Relaxed structures from a DFT study of interstitial Mn in HfO2 (P42/nmc)

They can include metastable forms and reference structures, such as a clean host or a free molecule. Learned potentials proposed many of the starting structures, and made any amorphous part.

A periodic cell (Hf20MnO40, net moment 3 μB), relaxed in HSE06 with forces of up to 0.14 eV/Å left:
61
Lattice="3.5764 7.1528 -5.2019 3.5764 7.1528 5.2019 7.1528 -3.5764 -5.2019" pbc="T T T"
O 9.798 2.708 -8.076
O 8.009 4.46 -7.568
Hf 9.83 4.437 -6.577
Hf 6.26 4.462 -6.479
O 6.24 2.64 -5.488
O 9.831 2.69 -5.488
O 6.224 6.281 -5.513
O 13.397 9.759 -5.495
O 9.84 6.178 -5.449
O 8.074 0.899 -4.982
O 4.48 4.415 -5.023
O 7.995 4.43 -4.982
O 11.53 8.036 -4.953
O 8.165 8.017 -4.919
Hf 4.382 6.157 -3.955
Hf 8.114 9.904 -3.955
Hf 7.949 -0.835 -3.897
Hf 4.469 2.661 -3.922
Hf 8.036 2.665 -3.927
Hf 8.121 6.165 -3.899
Hf 11.616 6.251 -3.936
Mn 6.246 8.031 -3.931
Hf 11.61 9.818 -3.93
O 2.659 2.614 -2.912
O 9.818 2.58 -2.901
O 6.252 2.752 -2.902
O 6.236 6.112 -2.932
O 9.848 9.775 -2.872
O 6.257 9.949 -2.933
O 6.206 -0.935 -2.831
O 9.862 6.268 -2.83
O 4.505 0.919 -2.362
O 7.972 0.881 -2.361
O 4.398 4.442 -2.405
O 8.096 4.45 -2.361
O 11.64 8.023 -2.366
O 8.096 11.618 -2.404
O 4.498 8.049 -2.34
O 7.994 8.011 -2.339
Hf 2.671 0.876 -1.447
Hf 6.231 4.471 -1.411
Hf 9.816 8.047 -1.377
Hf 6.261 11.589 -1.412
Hf 2.659 4.445 -1.276
Hf 6.228 0.859 -1.234
Hf 9.841 4.47 -1.235
Hf 6.246 8.029 -1.202
O 2.694 2.625 -0.311
O 6.25 2.723 -0.294
O 6.292 6.197 -0.29
O 6.204 9.862 -0.29
O 9.807 6.305 -0.247
O 8.117 4.448 0.249
O 4.437 4.492 0.18
O 0.751 0.89 0.282
O 4.512 8.018 0.264
O 7.981 8.042 0.263
Hf 4.447 6.245 1.28
Hf 8.027 6.231 1.268
O 6.256 6.293 2.29
O 4.413 7.989 2.841

A periodic cell (Hf20MnO40, charge -1), relaxed in HSE06 with forces of up to 0.16 eV/Å left:
61
Lattice="3.5764 7.1528 -5.2019 3.5764 7.1528 5.2019 7.1528 -3.5764 -5.2019" pbc="T T T"
O 9.927 2.708 -8.106
O 8.139 4.458 -7.573
Hf 9.978 4.467 -6.607
Hf 6.345 4.423 -6.54
O 6.14 6.215 -5.597
O 13.216 9.768 -5.558
O 6.144 2.636 -5.502
O 9.743 2.732 -5.538
O 9.707 6.199 -5.526
O 7.528 -2.635 -4.968
O 7.991 0.869 -5.006
O 7.892 4.395 -4.979
O 4.439 4.478 -5.028
O 11.347 8.06 -4.88
O 7.906 8.02 -4.715
Hf 8.194 -0.976 -3.961
Hf 8.129 6.114 -3.955
Hf 4.58 6.373 -4.042
Hf 8.157 9.934 -3.971
Hf 8.1 2.612 -3.946
Hf 4.528 2.798 -3.866
Hf 11.687 6.311 -3.865
Hf 11.731 9.839 -3.927
Mn 6.428 8.023 -3.296
O 6.318 6.043 -2.98
O 6.359 -0.924 -2.884
O 6.309 2.632 -2.905
O 2.716 2.669 -2.867
O 9.892 2.66 -2.93
O 9.867 6.232 -2.878
O 9.9 9.845 -2.899
O 6.378 9.994 -2.917
O 8.113 0.913 -2.362
O 4.502 4.393 -2.358
O 8.075 4.398 -2.403
O 11.681 8.051 -2.386
O 8.155 11.678 -2.419
O 4.676 8.051 -2.339
O 4.524 0.841 -2.155
O 8.035 8.07 -2.124
Hf 6.314 4.47 -1.368
Hf 9.838 4.491 -1.354
Hf 6.388 11.653 -1.413
Hf 6.371 0.873 -1.33
Hf 2.744 4.512 -1.329
Hf 9.903 8.056 -1.346
Hf 2.743 0.905 -1.22
Hf 6.315 8.105 -0.931
O 6.07 2.689 -0.359
O 9.537 6.337 -0.361
O 2.617 2.736 -0.334
O 6.164 6.21 -0.279
O 6.098 9.993 -0.227
O 7.929 4.446 0.246
O 4.346 4.537 0.226
O 4.426 8.075 0.294
O 7.848 8.097 0.527
Hf 8.153 6.224 1.327
Hf 4.58 6.269 1.328
O 6.343 6.242 2.296
O 4.518 8.018 2.881

A periodic cell (Hf20MnO40, charge -2, net moment 1 μB), relaxed in HSE06 with forces of up to 0.11 eV/Å left:
61
Lattice="3.5764 7.1528 -5.2019 3.5764 7.1528 5.2019 7.1528 -3.5764 -5.2019" pbc="T T T"
O 9.936 2.722 -8.142
O 8.177 4.472 -7.567
Hf 6.383 4.407 -6.585
Hf 10.022 4.46 -6.63
O 6.185 6.162 -5.589
O 13.112 9.813 -5.61
O 6.059 2.652 -5.517
O 9.784 2.731 -5.547
O 9.726 6.158 -5.528
O 7.583 -2.682 -5.008
O 7.947 0.901 -4.973
O 7.867 4.332 -4.979
O 4.361 4.535 -5.026
O 11.329 8.038 -4.834
O 8.02 8.031 -4.74
Hf 8.217 -0.986 -3.994
Hf 8.099 6.094 -4.014
Hf 4.66 6.354 -3.994
Hf 11.738 9.862 -3.97
Hf 8.071 2.603 -3.866
Hf 4.487 2.841 -3.922
Hf 8.155 9.929 -3.899
Hf 11.68 6.287 -3.85
Mn 6.52 8.026 -3.407
O 9.911 2.617 -2.955
O 6.406 -0.949 -2.891
O 2.727 2.647 -2.875
O 6.225 2.604 -2.903
O 6.364 5.949 -2.914
O 9.823 6.251 -2.87
O 9.953 9.861 -2.885
O 6.323 10.119 -2.895
O 8.082 4.305 -2.382
O 4.491 4.416 -2.376
O 4.703 8.031 -2.385
O 11.694 8.031 -2.361
O 8.164 11.651 -2.402
O 8.057 0.993 -2.294
O 4.489 0.675 -2.118
O 8.061 8.236 -2.114
Hf 9.832 4.519 -1.352
Hf 6.376 11.675 -1.416
Hf 6.32 0.878 -1.273
Hf 2.759 4.536 -1.344
Hf 6.309 4.477 -1.337
Hf 9.923 8.071 -1.334
Hf 2.695 0.9 -1.139
Hf 6.328 8.123 -0.982
O 2.571 2.781 -0.366
O 6.119 2.695 -0.321
O 6.123 6.239 -0.317
O 9.56 6.343 -0.346
O 6.096 9.995 -0.227
O 4.372 4.51 0.213
O 7.909 4.503 0.266
O 4.438 8.079 0.271
O 7.819 8.098 0.539
Hf 4.579 6.257 1.287
Hf 8.168 6.274 1.386
O 6.322 6.152 2.263
O 4.507 8.021 2.859

A periodic cell (Hf20MnO40, charge +3, net moment 4 μB), relaxed in HSE06 with forces of up to 0.11 eV/Å left:
61
Lattice="3.5764 7.1528 -5.2019 3.5764 7.1528 5.2019 7.1528 -3.5764 -5.2019" pbc="T T T"
O 9.836 2.726 -8.074
O 8.005 4.43 -7.653
Hf 9.83 4.434 -6.578
Hf 6.229 4.43 -6.532
O 6.222 2.642 -5.465
O 6.291 6.18 -5.539
O 9.829 6.238 -5.456
O 13.584 9.868 -5.477
O 9.887 2.703 -5.441
O 8.036 0.937 -5.069
O 4.482 4.376 -5.061
O 8.069 4.374 -5.12
O 11.592 8.141 -5.022
O 7.915 8.027 -4.753
O 4.874 8.054 -4.575
Hf 8.162 6.061 -4.056
Hf 7.926 -0.726 -3.958
Hf 8.036 2.668 -3.982
Hf 4.395 6.061 -3.991
Hf 11.594 9.845 -3.87
Hf 4.515 2.667 -3.832
Hf 11.638 6.415 -3.843
Mn 6.333 8.046 -3.344
O 6.274 6.197 -3.038
O 6.25 9.891 -3.032
O 2.685 2.661 -2.855
O 9.788 9.747 -2.873
O 6.253 -0.984 -2.845
O 6.308 2.686 -2.846
O 9.762 2.665 -2.826
O 9.792 6.337 -2.843
O 4.478 4.484 -2.452
O 8.03 4.505 -2.505
O 8.029 11.618 -2.452
O 8.035 0.832 -2.43
O 11.618 8.069 -2.395
O 4.521 0.91 -2.253
O 7.78 8.065 -2.139
O 4.614 8.01 -2.034
Hf 6.259 4.463 -1.367
Hf 9.719 4.476 -1.368
Hf 2.708 0.889 -1.299
Hf 6.31 0.883 -1.317
Hf 2.695 4.497 -1.324
Hf 9.765 8.041 -1.349
Hf 6.262 11.662 -1.332
Hf 6.187 8.056 -0.717
O 2.785 2.748 -0.337
O 6.146 2.696 -0.292
O 6.351 6.149 -0.188
O 9.903 6.217 -0.245
O 6.182 9.964 -0.168
O 8.079 4.387 0.144
O 4.495 4.588 0.134
O 8.039 8.014 0.4
O 4.543 8.081 0.558
Hf 4.545 2.88 1.145
Hf 8.012 6.137 1.32
Hf 4.412 6.242 1.395
O 6.25 6.294 2.339
O 4.423 8.026 3.1

A periodic cell (Hf20MnO40, charge +1), relaxed in HSE06:
61
Lattice="3.5764 7.1528 -5.2019 3.5764 7.1528 5.2019 7.1528 -3.5764 -5.2019" pbc="T T T"
O 9.773 2.655 -7.99
O 7.997 4.472 -7.546
Hf 9.769 4.438 -6.519
Hf 6.226 4.509 -6.484
O 6.237 6.393 -5.621
O 6.252 2.67 -5.43
O 9.819 2.664 -5.428
O 9.882 6.189 -5.413
O 13.382 9.811 -5.417
O 4.504 4.488 -4.964
O 8.078 0.862 -4.943
O 7.99 4.473 -4.945
O 8.228 8.012 -4.861
O 11.584 8.052 -4.946
Mn 6.245 8.029 -4.469
Hf 4.55 2.674 -3.95
Hf 11.619 6.241 -3.972
Hf 8.035 2.667 -3.945
Hf 4.347 6.23 -3.854
Hf 8.143 9.83 -3.856
Hf 11.61 9.817 -3.87
Hf 7.913 -0.885 -3.834
Hf 8.157 6.219 -3.831
O 6.247 6.482 -3.085
O 6.245 9.576 -3.084
O 2.705 2.681 -2.997
O 6.17 -0.924 -2.796
O 9.765 2.645 -2.826
O 6.305 2.691 -2.829
O 9.899 6.254 -2.796
O 9.869 9.824 -2.791
O 4.545 0.917 -2.412
O 4.491 4.508 -2.355
O 8.002 11.555 -2.357
O 8.046 0.764 -2.333
O 8.025 4.565 -2.335
O 4.385 8.028 -2.287
O 8.108 8.027 -2.29
O 11.647 8.009 -2.341
Hf 2.673 0.878 -1.694
Hf 6.264 0.835 -1.254
Hf 2.689 4.4 -1.282
Hf 6.256 4.379 -1.284
Hf 9.808 4.493 -1.254
Hf 6.246 8.03 -1.332
Hf 9.874 8.046 -1.314
Hf 6.237 11.679 -1.283
O 2.675 2.515 -0.417
O 6.288 6.192 -0.397
O 6.214 9.866 -0.396
O 6.265 2.671 -0.216
O 9.768 6.293 -0.212
O 4.412 4.42 0.238
O 0.686 0.894 0.346
O 8.063 4.429 0.254
O 4.556 7.999 0.265
O 7.947 8.06 0.261
Hf 8.028 6.241 1.225
Hf 4.366 6.231 1.255
O 6.214 6.229 2.203
O 4.376 7.993 2.793

A periodic cell (Hf20MnO40, charge -1, net moment 2 μB), relaxed in HSE06 with forces of up to 0.14 eV/Å left:
61
Lattice="3.5764 7.1528 -5.2019 3.5764 7.1528 5.2019 7.1528 -3.5764 -5.2019" pbc="T T T"
O 9.835 2.7 -8.073
O 8.081 4.502 -7.569
Hf 9.883 4.438 -6.568
Hf 6.319 4.45 -6.498
O 6.202 2.647 -5.469
O 9.816 2.695 -5.493
O 6.207 6.248 -5.527
O 9.815 6.167 -5.463
O 13.256 9.752 -5.526
O 8.049 0.888 -4.973
O 7.979 4.4 -4.987
O 4.463 4.459 -5.033
O 7.501 -2.659 -4.866
O 8.186 8.017 -4.887
O 11.391 8.052 -4.86
Hf 4.472 6.274 -3.962
Hf 11.684 9.866 -3.962
Hf 8.058 -0.906 -3.904
Hf 8.078 2.636 -3.895
Hf 4.506 2.748 -3.882
Hf 8.169 6.126 -3.926
Hf 11.662 6.286 -3.885
Hf 8.192 9.91 -3.928
Mn 6.43 8.04 -3.726
O 9.882 2.61 -2.916
O 2.709 2.651 -2.866
O 6.275 2.7 -2.888
O 6.312 6.082 -2.948
O 9.928 9.83 -2.855
O 6.319 9.966 -2.887
O 6.285 -0.902 -2.833
O 9.876 6.236 -2.828
O 4.456 4.45 -2.377
O 8.089 4.405 -2.387
O 8.152 11.635 -2.406
O 4.53 0.882 -2.298
O 8.046 0.924 -2.324
O 4.553 8.033 -2.311
O 11.674 7.999 -2.338
O 8.055 8.092 -2.259
Hf 2.729 0.882 -1.357
Hf 6.291 4.505 -1.382
Hf 9.894 8.074 -1.352
Hf 6.346 11.626 -1.422
Hf 2.709 4.458 -1.279
Hf 9.836 4.507 -1.267
Hf 6.287 0.872 -1.236
Hf 6.285 8.112 -1.12
O 2.64 2.643 -0.272
O 6.209 2.742 -0.302
O 6.201 6.243 -0.3
O 9.643 6.375 -0.283
O 6.118 9.952 -0.248
O 4.402 4.497 0.212
O 8.001 4.498 0.232
O 4.485 8.054 0.306
O 7.861 8.11 0.374
Hf 4.526 6.257 1.281
Hf 8.108 6.279 1.31
O 6.297 6.282 2.296
O 4.477 8.009 2.913

A periodic cell (Hf20MnO40, charge +7, net moment 2 μB), relaxed in HSE06:
61
Lattice="3.5764 7.1528 -5.2019 3.5764 7.1528 5.2019 7.1528 -3.5764 -5.2019" pbc="T T T"
O 9.836 2.657 -7.866
O 7.991 4.482 -7.717
Hf 6.169 4.427 -6.58
Hf 9.555 4.579 -6.474
O 5.715 6.607 -5.564
O 6.307 2.657 -5.406
O 9.79 2.809 -5.328
O 9.821 6.341 -5.29
O 13.613 9.918 -5.333
O 8.131 0.995 -5.067
O 4.547 4.349 -5.089
O 7.867 4.654 -5.114
O 11.749 8.12 -5.027
O 7.752 8.034 -4.942
Mn 6.023 8.012 -4.391
Hf 4.579 2.556 -3.973
Hf 7.989 2.834 -4.005
Hf 7.906 -0.61 -3.898
Hf 4.364 5.892 -3.858
Hf 11.683 6.37 -3.939
O 4.217 7.999 -3.932
Hf 8.264 6.282 -3.806
Hf 8.22 9.836 -3.821
Hf 11.67 9.833 -3.849
O 6.206 6.663 -3.098
O 6.191 9.369 -3.119
O 2.745 2.642 -2.939
O 6.338 2.617 -2.762
O 6.252 -0.971 -2.722
O 9.687 2.67 -2.732
O 9.944 6.22 -2.724
O 9.904 9.905 -2.728
O 4.567 0.827 -2.517
O 7.944 4.611 -2.507
O 11.666 8.011 -2.457
O 7.927 11.526 -2.481
O 8.118 0.735 -2.379
O 4.53 4.444 -2.415
O 8.25 8.038 -2.435
Hf 2.663 0.832 -1.867
Hf 6.329 0.849 -1.401
Hf 9.724 4.445 -1.447
Hf 2.679 4.597 -1.304
Hf 6.553 7.988 -1.256
Hf 9.962 7.983 -1.277
Hf 6.242 4.278 -1.22
O 4.473 8.031 -1.225
Hf 6.259 11.708 -1.201
O 2.073 2.215 -0.376
O 6.337 6.129 -0.366
O 6.345 9.817 -0.351
O 9.935 6.14 -0.154
O 6.153 2.539 -0.113
O 8.052 4.318 0.077
O 4.256 4.327 0.152
O 8.134 7.941 0.154
O 4.578 8.02 0.211
Hf 8.043 6.099 1.191
Hf 4.28 6.138 1.322
O 6.203 6.157 2.246
O 4.37 7.943 2.586

A periodic cell (Hf20MnO40, charge +2, net moment 1 μB), relaxed in HSE06:
61
Lattice="3.5764 7.1528 -5.2019 3.5764 7.1528 5.2019 7.1528 -3.5764 -5.2019" pbc="T T T"
O 9.851 2.726 -8.072
O 8.05 4.453 -7.604
Hf 6.266 4.426 -6.511
Hf 9.882 4.471 -6.535
O 6.242 2.649 -5.466
O 9.862 2.7 -5.472
O 6.261 6.18 -5.525
O 9.785 6.293 -5.452
O 13.56 9.851 -5.486
O 8.021 0.932 -5.043
O 4.474 4.378 -5.022
O 8.082 4.414 -5.05
O 11.619 8.114 -5.01
O 4.762 8.044 -4.703
O 7.767 8.04 -4.7
Hf 7.986 -0.765 -3.955
Hf 8.049 2.674 -3.966
Hf 4.418 6.097 -3.982
Hf 8.106 6.114 -3.964
Hf 8.098 9.988 -3.983
Hf 11.631 6.362 -3.871
Hf 11.617 9.826 -3.861
Hf 4.489 2.66 -3.825
Mn 6.262 8.045 -3.391
O 6.251 6.134 -2.981
O 6.269 9.957 -2.975
O 2.661 2.633 -2.863
O 6.303 2.698 -2.854
O 9.799 2.666 -2.858
O 9.816 9.784 -2.862
O 6.273 -0.934 -2.842
O 9.815 6.304 -2.844
O 8.057 0.879 -2.423
O 4.448 4.438 -2.412
O 8.043 4.481 -2.429
O 11.616 8.06 -2.396
O 8.076 11.654 -2.413
O 4.517 0.956 -2.209
O 7.873 8.039 -2.19
O 4.644 8.055 -2.196
Hf 6.343 0.895 -1.35
Hf 9.754 4.457 -1.354
Hf 2.685 0.889 -1.286
Hf 6.233 4.441 -1.345
Hf 2.676 4.495 -1.315
Hf 9.783 8.03 -1.329
Hf 6.291 11.639 -1.341
Hf 6.259 8.044 -0.886
O 6.129 2.655 -0.273
O 2.702 2.751 -0.315
O 6.319 6.17 -0.201
O 9.887 6.209 -0.248
O 6.213 9.913 -0.193
O 8.058 4.386 0.187
O 4.481 4.555 0.178
O 8.054 8.007 0.392
O 4.467 8.077 0.389
Hf 8.04 6.137 1.317
Hf 4.456 6.269 1.371
O 6.284 6.326 2.33
O 4.428 8.011 2.986

A periodic cell (Hf20MnO40, charge -2, net moment 3 μB), relaxed in HSE06 with forces of up to 0.17 eV/Å left:
61
Lattice="3.5764 7.1528 -5.2019 3.5764 7.1528 5.2019 7.1528 -3.5764 -5.2019" pbc="T T T"
O 9.825 3.109 -8.384
O 8.039 4.69 -7.483
Hf 9.938 4.412 -6.671
Hf 6.291 4.442 -6.491
O 10.14 2.615 -5.804
O 6.149 2.601 -5.362
O 9.775 6.087 -5.415
O 6.4 6.284 -5.443
O 4.503 4.587 -5.056
O 8.16 0.986 -5.041
O 8.046 4.233 -5.022
O 11.48 7.961 -4.954
O 8.419 7.967 -4.577
Hf 11.664 9.824 -4.109
Hf 8.02 -0.855 -4.03
Hf 4.424 2.844 -3.984
Hf 8.146 5.989 -4.003
Mn 6.355 8.02 -3.856
Hf 7.878 2.616 -3.765
Hf 4.52 6.217 -3.832
Hf 11.617 6.274 -3.763
Hf 8.189 9.87 -3.768
O 9.806 2.277 -3.217
O 6.372 6.025 -2.899
O 6.203 9.962 -2.854
O 6.353 -0.939 -2.803
O 2.714 2.547 -2.787
O 6.095 2.755 -2.774
O 9.772 6.376 -2.759
O 10.033 9.894 -2.785
O 11.857 8.231 -2.533
O 7.896 0.957 -2.358
O 8.17 4.341 -2.41
O 4.327 4.53 -2.446
O 4.665 7.99 -2.404
O 8.115 11.507 -2.348
O 4.412 0.646 -2.045
O 8.114 8.338 -2.03
Hf 2.411 0.85 -1.457
Hf 6.234 11.685 -1.503
Hf 10.105 8.057 -1.398
Hf 6.244 4.495 -1.299
Hf 2.671 4.19 -1.196
Hf 9.849 4.756 -1.178
Hf 6.189 0.791 -1.126
Hf 6.319 8.203 -1.088
O 9.588 2.726 -0.542
O 6.111 6.288 -0.356
O 6.322 2.692 -0.241
O 6.263 10.039 -0.182
O 2.915 2.462 -0.112
O 9.615 6.5 -0.065
O 0.786 0.815 0.153
O 4.543 4.38 0.182
O 7.96 4.603 0.22
O 4.52 8.162 0.217
O 7.659 8.11 0.606
Hf 4.424 6.283 1.084
Hf 8.051 6.31 1.492
O 6.12 6.261 2.319
O 4.208 7.856 2.66

A periodic cell (Hf20MnO40, charge -3), relaxed in HSE06 with forces of up to 0.13 eV/Å left:
61
Lattice="3.5764 7.1528 -5.2019 3.5764 7.1528 5.2019 7.1528 -3.5764 -5.2019" pbc="T T T"
O 9.587 2.698 -7.871
O 8.203 4.793 -7.472
Hf 6.342 4.555 -6.545
Hf 9.857 4.306 -6.362
O 10.191 6.213 -5.794
O 6.785 2.73 -5.665
O 9.856 2.468 -5.375
O 6.36 6.281 -5.367
O 13.422 9.839 -5.375
O 8.01 0.699 -5.104
O 8.445 7.859 -5.054
O 11.589 8.076 -5.082
O 4.831 4.187 -4.92
O 8.277 4.532 -4.883
Hf 11.516 6.235 -4.101
Hf 8.052 9.589 -4.057
Hf 11.462 9.771 -3.987
Hf 8.012 2.689 -3.903
Hf 3.976 5.671 -3.865
Mn 5.447 7.368 -3.901
Hf 8.311 -0.891 -3.789
Hf 7.903 6.289 -3.835
Hf 4.248 2.623 -3.735
O 6.341 -0.549 -3.192
O 6.185 2.469 -3.062
O 9.802 5.949 -3.064
O 9.781 10.061 -2.904
O 9.795 2.733 -2.842
O 2.447 2.629 -2.74
O 6.529 10.083 -2.695
O 6.283 6.167 -2.588
O 11.386 7.988 -2.538
O 8.16 0.945 -2.449
O 8.206 8.04 -2.447
O 4.349 0.948 -2.348
O 7.906 4.25 -2.288
O 4.483 8.246 -2.33
O 4.381 4.384 -2.173
O 8.057 12.027 -2.045
Hf 6.256 0.857 -1.507
Hf 6.356 8.07 -1.454
Hf 2.395 4.407 -1.403
Hf 9.826 4.471 -1.428
Hf 6.23 11.611 -1.293
Hf 2.563 0.911 -1.186
Hf 9.815 8.098 -1.189
Hf 6.227 4.596 -1.086
O 9.352 6.248 -0.552
O 6.279 2.638 -0.371
O 2.949 2.795 -0.255
O 6.181 9.817 -0.186
O 6.355 6.42 -0.146
O 0.743 1.281 0.009
O 8.135 8.255 0.18
O 4.374 7.932 0.279
O 7.912 4.437 0.358
O 4.797 4.445 0.512
Hf 8.081 6.296 1.272
Hf 4.498 6.214 1.443
O 6.324 6.261 2.394
O 4.477 7.869 2.857

A periodic cell (Hf20MnO40, charge +7, net moment 2 μB), relaxed in DD-RSH-CAM with forces of up to 0.36 eV/Å left:
61
Lattice="3.5764 7.1528 -5.2019 3.5764 7.1528 5.2019 7.1528 -3.5764 -5.2019" pbc="T T T"
O 9.822 2.678 -7.859
O 7.946 4.499 -7.703
Hf 6.162 4.466 -6.557
Hf 9.558 4.56 -6.507
O 5.752 6.515 -5.591
O 6.305 2.702 -5.337
O 9.813 2.799 -5.326
O 9.849 6.301 -5.287
O 13.536 9.922 -5.349
O 8.14 0.981 -5.051
O 7.912 4.629 -5.112
O 11.713 8.125 -5.018
O 7.804 8.007 -4.939
Mn 6.033 7.984 -4.397
Hf 8.037 2.824 -4.013
O 4.282 7.986 -3.99
Hf 7.886 -0.706 -3.91
Hf 4.304 5.944 -3.902
Hf 11.63 6.38 -3.914
Hf 11.646 9.845 -3.854
Hf 4.701 2.581 -3.832
Hf 8.278 6.265 -3.81
Hf 8.224 9.822 -3.821
O 6.24 9.333 -3.166
O 2.751 2.563 -3.094
O 6.236 6.626 -3.124
O 6.229 -0.992 -2.722
O 6.423 2.615 -2.698
O 9.695 2.661 -2.737
O 9.953 6.237 -2.71
O 9.897 9.877 -2.686
O 4.609 0.855 -2.489
O 7.982 4.616 -2.475
O 7.946 11.557 -2.478
O 8.116 0.66 -2.378
O 4.541 4.429 -2.439
O 8.265 8.008 -2.429
O 11.689 8.002 -2.435
Hf 2.672 0.843 -1.881
Hf 9.739 4.502 -1.387
Hf 6.365 0.819 -1.346
Hf 2.687 4.614 -1.268
Hf 6.556 7.89 -1.319
Hf 9.969 8.047 -1.278
Hf 6.234 11.826 -1.273
Hf 6.263 4.271 -1.216
O 4.489 8.073 -1.175
O 6.095 9.824 -0.561
O 2.124 2.206 -0.412
O 6.341 6.116 -0.382
O 9.855 6.243 -0.154
O 6.179 2.555 -0.087
O 8.054 4.356 0.115
O 7.911 11.409 0.115
O 4.278 4.332 0.154
O 8.013 8.059 0.159
O 4.596 8.024 0.257
Hf 8.05 6.148 1.199
Hf 4.303 6.147 1.326
O 6.214 6.2 2.214
O 4.352 7.926 2.642

A periodic cell (Hf20MnO40, charge +6, net moment 3 μB), relaxed in DD-RSH-CAM with forces of up to 0.36 eV/Å left:
61
Lattice="3.5764 7.1528 -5.2019 3.5764 7.1528 5.2019 7.1528 -3.5764 -5.2019" pbc="T T T"
O 9.817 2.676 -7.873
O 7.983 4.502 -7.702
Hf 6.17 4.457 -6.563
Hf 9.567 4.565 -6.488
O 5.785 6.611 -5.565
O 6.313 2.671 -5.413
O 13.559 9.871 -5.355
O 9.799 2.795 -5.334
O 9.841 6.322 -5.31
O 8.138 0.973 -5.053
O 4.557 4.384 -5.073
O 7.903 4.635 -5.102
O 11.714 8.112 -5.02
O 7.833 8.036 -4.915
Mn 6.064 8.023 -4.358
Hf 4.584 2.6 -3.969
Hf 8.006 2.808 -4.009
O 4.31 8.014 -3.951
Hf 7.893 -0.691 -3.898
Hf 4.34 5.992 -3.873
Hf 11.688 6.379 -3.941
Hf 11.668 9.843 -3.861
Hf 8.289 6.277 -3.807
Hf 8.242 9.849 -3.835
O 6.266 6.665 -3.104
O 6.258 9.384 -3.115
O 2.751 2.672 -2.932
O 6.345 2.637 -2.776
O 6.233 -0.965 -2.729
O 9.691 2.667 -2.744
O 9.967 6.215 -2.737
O 9.913 9.924 -2.742
O 4.57 0.854 -2.506
O 7.979 4.609 -2.478
O 7.938 11.547 -2.465
O 8.109 0.712 -2.383
O 4.542 4.503 -2.414
O 8.279 8.038 -2.411
O 11.672 8.02 -2.449
Hf 2.669 0.853 -1.85
Hf 6.327 0.847 -1.391
Hf 9.742 4.451 -1.402
Hf 2.691 4.585 -1.305
Hf 6.57 8.005 -1.262
Hf 9.977 7.998 -1.271
Hf 6.259 4.31 -1.245
O 4.49 8.027 -1.192
Hf 6.244 11.699 -1.214
O 2.16 2.237 -0.368
O 6.382 6.148 -0.38
O 6.336 9.834 -0.337
O 9.907 6.192 -0.172
O 6.183 2.577 -0.14
O 8.076 4.346 0.104
O 4.281 4.351 0.16
O 4.586 8.019 0.244
O 8.116 7.986 0.172
Hf 8.044 6.128 1.198
Hf 4.277 6.145 1.336
O 6.208 6.18 2.235
O 4.373 7.932 2.633

A periodic cell (Hf20MnO40, charge +5, net moment 2 μB), relaxed in DD-RSH-CAM with forces of up to 0.11 eV/Å left:
61
Lattice="3.5764 7.1528 -5.2019 3.5764 7.1528 5.2019 7.1528 -3.5764 -5.2019" pbc="T T T"
O 9.796 2.627 -7.899
O 8 4.503 -7.624
Hf 6.196 4.492 -6.521
Hf 9.644 4.55 -6.468
O 5.918 6.58 -5.6
O 6.292 2.67 -5.401
O 9.801 2.775 -5.363
O 9.828 6.308 -5.328
O 13.532 9.852 -5.35
O 8.127 0.962 -5.019
O 4.562 4.411 -5.021
O 7.916 4.608 -5.03
O 11.682 8.101 -5.015
O 7.89 8.044 -4.858
Mn 6.106 8.028 -4.402
O 4.305 8.017 -4.226
Hf 4.6 2.6 -3.963
Hf 8.022 2.796 -3.991
Hf 11.682 6.323 -3.988
Hf 7.888 -0.702 -3.888
Hf 4.327 6.011 -3.838
Hf 8.279 6.261 -3.779
Hf 11.656 9.812 -3.837
Hf 8.237 9.873 -3.798
O 6.247 9.389 -3.157
O 6.251 6.672 -3.143
O 2.746 2.663 -2.973
O 6.216 -0.946 -2.759
O 6.358 2.643 -2.766
O 9.693 2.671 -2.767
O 9.97 6.202 -2.753
O 9.917 9.901 -2.721
O 4.594 0.886 -2.47
O 8.111 0.701 -2.367
O 4.537 4.499 -2.377
O 7.973 4.622 -2.413
O 11.659 8.004 -2.411
O 7.967 11.542 -2.414
O 8.22 8.025 -2.342
Hf 2.685 0.862 -1.874
O 4.444 8.017 -1.796
Hf 6.337 0.854 -1.36
Hf 2.68 4.527 -1.282
Hf 9.749 4.458 -1.345
Hf 9.943 8.017 -1.281
Hf 6.253 4.309 -1.223
Hf 6.425 8.005 -1.23
Hf 6.259 11.713 -1.229
O 2.279 2.293 -0.409
O 6.331 6.135 -0.383
O 6.319 9.865 -0.376
O 9.881 6.221 -0.178
O 6.177 2.584 -0.124
O 8.067 4.35 0.167
O 4.283 4.365 0.204
O 8.043 7.988 0.222
O 4.634 8.032 0.326
Hf 8.054 6.139 1.216
Hf 4.307 6.235 1.291
O 6.225 6.198 2.217
O 4.355 7.892 2.788
